Simulation summary

Q: What does DFT (r2SCAN) give for ScPd$_{15}$Cu$_{4}$ [P4/mmm, tetragonal]?
A: The ρ is 10.89 g/cm³, the E$_{compound}$ − E$_{competing}$ phases is 18 meV/atom, the cohesion energy is 4.28 eV/atom and the N(E$_{F}$) is 0.95 per eV per atom.

Q: What does G0W0@r²SCAN give for AcAlO$_{3}$ [Pm$\bar{3}$m, cubic]?
A: The calculated G₀W₀ quasiparticle band gap is 6.24 eV.

Q: What does r²SCANh give for BiSc$_{7}$Al$_{24}$N$_{32}$ [Cmm2, orthorhombic]?
A: The total magnetic moment per atom is 0.0 μB/atom.

Q: What does DFT (r2SCAN) give for Cd$_{8}$Zn$_{3}$OsTe$_{12}$ [P1, triclinic]?
A: The total magnetic moment per atom is 0.0 μB/atom.

Task: estimate the DFT (r2SCAN) result for Sc4TeS2 [R-3m].
Answer: ρ 4.17 g/cm³, E$_{compound}$ − E$_{competing}$ phases 65 meV/atom, cohesion energy 5.02 eV/atom and N(E$_{F}$) 0.40 per eV per atom

Task: estimate the DFT (r2SCAN) result for CeIr3B2 [P6/mmm].
Answer: V/N 14 A^3/atom
Experimentally, it has a volume of 13.48 Å³/atom (diffraction).

Task: estimate the r²SCAN+rVV10 result for CuInSiTe$_{4}$(100) surface [I$\bar{4}$, tetragonal].
Answer: surface energy per unit area 0.5 J/m2

Task: estimate the DFT (r2SCAN) result for FeB$_{2}$ [Pnma, orthorhombic].
Answer: V/N 7 A^3/atom
Experiment gives FeB2 (P6/mmm) a volume of 8.12 Å³/atom (diffraction).

Q: What does r²SCAN+rVV10 give for Cd$_{2}$Ge$_{2}$AsP$_{3}$(10$\bar{1}$) surface [C2, monoclinic]?
A: The surface energy per unit area is 0.9 J/m2.

Task: estimate the r²SCAN+rVV10 result for layered perovskite K$_{2}$ZnF$_{4}$.
Answer: V/N 15 A^3/atom
When it is measured, the volume is 15.42 Å³/atom (diffraction).

Q: What does HSE06+D3 give for Mg4ZnO5 [C2/m]?
A: The total magnetic moment per atom is 0.0 μB/atom.

Task: estimate the DFT (r2SCAN) result for Ti$_{5}$In$_{2}$Sb [I4/mmm, tetragonal].
Answer: ρ 6.70 g/cm³, E$_{compound}$ − E$_{competing}$ phases 12 meV/atom, cohesion energy 4.19 eV/atom and N(E$_{F}$) 0.80 per eV per atom

Q: What does r²SCAN+rVV10 give for Pb$_{2}$BrCl$_{3}$ [C2/m, monoclinic]?
A: The formation energy from the elements is -1.3 eV/atom.

Q: What does derived from a search for surface states (r²SCAN) give for beta-Bi$_{2}$Ti$_{4}$O$_{11}$?
A: The surface-to-bulk band gap ratio (semilocal DFT) is 100 %.

Task: estimate the DFT (r2SCAN) result for RbHf$_{2}$Sb$_{3}$O$_{12}$ [R$\bar{3}$c, rhombohedral].
Answer: total magnetic moment per atom 0.0 μB/atom

Q: What does HSE06, as a correction to r²SCAN+rVV10 give for Ba$_{3}$SrTi$_{4}$O$_{12}$(310) surface [I4mm, tetragonal] (remark: a learned potential puts a cut that couldn't be used 0.13 J/m² lower)?
A: The HSE06-calculated ionization energy (IE) is 6.51 eV and the electron affinity (EA) from the HSE06 hybrid functional is 3.19 eV.